First-principles data

GGA-PBEsol run on (110)-oriented zircon-type ZrSiO4 surface, 9.4 Å film finished: ionization potential (IP) = 7.8 eV
GGA-PBE run on monoclinic Sc3AlN4 (C2/m) finished: E_f = -1.6 eV atom⁻¹
GGA-PBE run on rhombohedral GaAlO3 (R3c), point defect Ga_{Al} (q = 0), 40-atom cell, from the pure elements (remark: doubtful: it includes the strain energy of another functional's geometry) finished: formation enthalpy = 3.2 eV
GGA-PBE run on (11-20)-oriented NiAs-type ZrTe surface, 7.5 Å film finished: density of states N(E) averaged over approximately EF ± 0.4 eV = 0.693 states/eV per atom
DFT-LDA run on trigonal Sn2GeSi (P3m1), point defect B_{Si} (next to 1 Ge and 3 Sn), 1 in 8 (remark: doubtful) finished: ΔE_sub = 0.8 eV
HSE06@PBE run on trigonal ZnI2O6 (P3), 2D slab, 1 layer finished: computed lowest direct bandgap = 5.148 eV
GGA-PBE run on (010)-oriented orthorhombic Lu2YN3 surface (Immm), 9.6 Å film finished: ionization potential (IP) = 3.1 eV
revPBE run on monoclinic Cs3TlPb4Br12 (Pm) finished: electron band mass = 0.66 m0
GGA-PBEsol run on rhombohedral ScAl3Ga4O12 (R3) finished: electron band mass = 0.34 m0
PW91 run on trigonal SnGe2SeTe2 (P3m1), point defect Sb_{Ge} (3-fold site), 1 in 8 (remark: doubtful: it includes the strain energy of another functional's geometry) finished: ΔE_sub = 0.6 eV
DFT-LDA run on (001)-oriented rock-salt TiN surface, 6.3 Å film finished: γ_surf = 1.7 J m⁻²
r²SCAN run on Ba2MgInGe2 (Pmm2), Cd substituting for Mg, 1 in 4 finished: density of states N(E) averaged over approximately EF ± 0.4 eV = 0.412 states/eV per atom
HSEsol run on orthorhombic CaF2 (Pnma) finished: computed lowest direct bandgap = 9.894 eV [experimental value: CaF2 (Fm-3m): smallest direct gap 12.1 eV (far-UV reflectance)]
MACE-MPA-0 (machine-learned potential) run on trigonal BaSr2Nb3O9 (P-3m1) finished: G_VRH = 73.60 GPa, Young's modulus E in the Hill approximation = 192.3 GPa, frequency of the highest optical mode at Γ in the computed cell = 603.9 cm^-1, excess enthalpy over a mechanical mixture of Pm-3m SrNbO3 and Pm-3m BaNbO3 = 2.297 meV/atom, Voigt-Reuss-Hill Poisson ratio ν_VRH = 0.306, longitudinal wave velocity of the polycrystalline aggregate = 6.686 km/s
PBE+D3 run on (10-10)-oriented wurtzite AlP surface, 10.0 Å film finished: electron affinity = 3.9 eV
EAM (force field) run on orthorhombic NiPt3Pd2Au2 (Fmm2) finished: B0 = 216 GPa